formula, symmetry, case, functional, remark, result, experiment
MgTiN2, #141, -, r2SCAN, -, ΔE_f -1.58 eV/atom, -
Pd4In, #74, -, HSE06, -, theoretical bandgap 0.00 eV, -
Tl2HfCl4Br2, C2/m, -, HSE06, -, theoretical bandgap 4.66 eV, -
Zr2S, P63/mmc, at 5 GPa, HSE12s, -, density of states within about 0.2 eV of the Fermi energy 0.317 states/eV per atom, -
scandium sesquitelluride (Sc2Te3), #70, at 0.5 GPa, HSE06, -, longest Sc–X distance (X = first-shell neighbor) 2.941 Å; change in cell volume -1.269 %, -
dilithium peroxide (LiO), #225, -, MS2, -, ΔE_f -0.83 eV/atom, LiO (P63/mmc): formation enthalpy -1.645 eV/atom (298 K)
CuSiP2, I-42d, -1.2% uniaxial strain along [100], HSE06, -, theoretical bandgap 0.00 eV, -
N-niobia, #12, +1% biaxial strain in the (001) plane, PBEsol, -, electron effective mass 0.67 m_0, unstrained Nb2O5 (phase not stated): electron mass 3 m_e (density-of-states)
K3Rb3H4Br2, #5, -, HSE06, -, mean Br-site bond distance (CN = 6) 3.289 Å, -
Zr2Co2Cu, Immm, -, EAM (force field), doubtful: it relaxed to a cell whose proportions differ from the given one's by over 8%, V/N 15.3 Å³/atom, -
InAl3P3As, #156, -, PBEsol, -, elastic tensor component C33 155.9 GPa; elastic tensor component C44 31.48 GPa; Poisson's ratio (Hill) 0.285; Vickers hardness (empirical model) 5.854 GPa; polycrystalline P-wave velocity 6.166 km/s; aggregate shear-wave velocity V_S 3.379 km/s, -
HfTiCu, #65, -, PET-OMat-S (machine-learned potential), -, Hill-averaged shear modulus G_H 49.90 GPa; Young's modulus (Voigt–Reuss–Hill average) 130.5 GPa; Poisson's ratio (Hill) 0.308; polycrystalline P-wave velocity 4.378 km/s; aggregate shear-wave velocity V_S 2.308 km/s; elastic-constant Debye temperature T_D 298.0 K, -
Ti3STe5, #156, "+3% biaxial strain in the (0001) plane, other dimensions held", rev-vdW-DF2, -, density of states within about 0.2 eV of the Fermi energy 0.550 states/eV per atom; energy relative to the unstrained structure 14.32 meV per atom; direction-averaged in-plane stress σ_ip (positive for tension) 2.937 GPa, -
monoclinic Ba2BiTaO6, -, "+1.5% uniaxial strain along [001], other dimensions held", r2SCAN, -, theoretical bandgap 2.79 eV, "Ba2BiTaO6 (R-3): band gap 3.2 eV (film, 40 nm, optical absorption)"
Zr4V5, #139, -, PBEsol, -, ΔE_f 0.15 eV/atom, -
Mg5Zn, #38, +2% biaxial strain in the (100) plane, HSE06, -, V/N 21.9 Å³/atom, -
Y3CoGaS7, #173, spins ferromagnetic, r2SCAN, -, largest local magnetic moment (spin contribution) 2.427 μB, -
NaCl-type gallium mononitride, -, -1.5% biaxial strain in the (110) plane, r2SCAN+rVV10, -, V/N 9.1 Å³/atom, unstrained GaN (P63mc): volume 11.52 Å³/atom (diffraction)
Ca3Ag2Ga, #123, -2% biaxial strain in the (100) plane, HISS, doubtful, energy relative to the unstrained structure 5.068 meV per atom, -
ScMnGe, #129, -, PBEsol, -, magnetic moment per atom 0.71 μ_B/atom, -
InGeSb, Cm, -, r2SCAN, doubtful: it includes the strain energy of another functional's geometry, ΔE_f 0.14 eV/atom, -
BaLaFe4O7, #82, -, SevenNet-l3i5 (machine-learned potential), without LO-TO splitting, highest-frequency Γ mode without LO–TO splitting 509 1/cm, -
CrGe2, #180, -, AM05, -, theoretical E_g^dir 0.233 eV, -
BaSrRu2O6, #194, at 2 GPa, r2SCAN, -, density of states within about 0.4 eV of the Fermi energy 0.572 states/eV per atom, -